DFT results

orthorhombic Ba₃P₄S₁₆Tb₂ (Pbcn, #60)
functional: HSE
a: 19.347 Å
unit cell dimension b: 10.396 Å
lattice constant c: 12.753 Å
experiment: a = 19.113, b = 10.261, c = 12.616 Å (293 K, diffraction, on the paper's own axes)